First-principles data

Compound	Symmetry	lab value	Functional	Volume [Å³/atom]
tetragonal AgMg$_2$AlSe$_4$	#121	-	DFT (r2SCAN)	25
rhombohedral TiNb$_2$C$_2$	#166	-	DFT (r2SCAN)	13
wurtsalt ZnZrN$_2$	-	-	DFT (r2SCAN)	12
TlSeS	C2/c	-	r2SCAN+rVV10	28
trigonal MgIn$_2$C$_2$	#164	-	DFT (r2SCAN)	15
orthorhombic SiAs2	Pbam	SiAs2 (Pa-3): volume 18.21 Å³/atom (diffraction)	r2SCAN+rVV10	23
tetragonal Ho$_2$Au$_3$	#139	-	DFT (r2SCAN)	21
orthorhombic NbNiSi	#62	-	DFT (r2SCAN)	13
Ca3Al2Ge3O12	Ia-3d	-	DFT (r2SCAN)	11
trigonal ZrTi$_3$C$_2$	#164	-	DFT (r2SCAN)	14
orthorhombic HgCd$_2$Te$_2$S	#36	-	r2SCAN+rVV10	31
orthorhombic Ti$_4$Sn	#74	-	DFT (r2SCAN)	18
tetragonal Ba$_2$CuScO$_4$	#123	-	DFT (r2SCAN)	17
rock-salt LaSb	Fm-3m	volume 33.93 Å³/atom (diffraction)	DFT (r2SCAN)	35
trigonal CrTeCl	#156	-	r2SCAN+rVV10	25
tetragonal CuCd$_2$GaTe$_4$	#82	-	DFT (r2SCAN)	31
rhombohedral Ba$_9$Y$_2$Si$_6$O$_{24}$	#148	-	r2SCAN+rVV10	16
orthorhombic Ca$_2$AlCrO$_5$	#46	-	r2SCAN+U	12
Zr4Co2In4Sn	P2/m	-	DFT (r2SCAN)	20
trigonal Ge$_2$Te$_3$	#162	-	DFT (r2SCAN)	31
orthorhombic Ca$_2$Nb$_2$O$_7$	#63	Ca2Nb2O7 (Pna21): volume 12.72 Å³/atom (diffraction)	DFT (r2SCAN)	13
hexagonal Sc$_2$Mn$_{12}$GaGe$_{11}$	#187	-	DFT (r2SCAN)	14
Zr2CuGe4	Amm2	-	DFT (r2SCAN)	18
monoclinic Fe$_5$Ni$_2$	#12	-	DFT (r2SCAN)	12
SrCeH4	P4/mmm	-	DFT (r2SCAN)	15
cubic Nb$_2$TcOs	#225	-	DFT (r2SCAN)	16
hexagonal Mn$_3$Fe$_2$Ge$_3$	#193	-	DFT (r2SCAN)	14
o-TbMnO$_3$	-	volume 11.43 Å³/atom (diffraction)	r2SCAN+U	11
orthorhombic Cs$_2$Li$_2$GeO$_4$	#72	Cs2Li2GeO4 (P-1): volume 16.72 Å³/atom (diffraction)	DFT (r2SCAN)	16
Cu2NiTeO6	I212121	-	r2SCAN+U	11
half-Heusler LiInSn	-	volume 24.80 Å³/atom (diffraction)	DFT (r2SCAN)	25
trigonal Sc$_3$Cu$_2$Ga	#164	-	DFT (r2SCAN)	18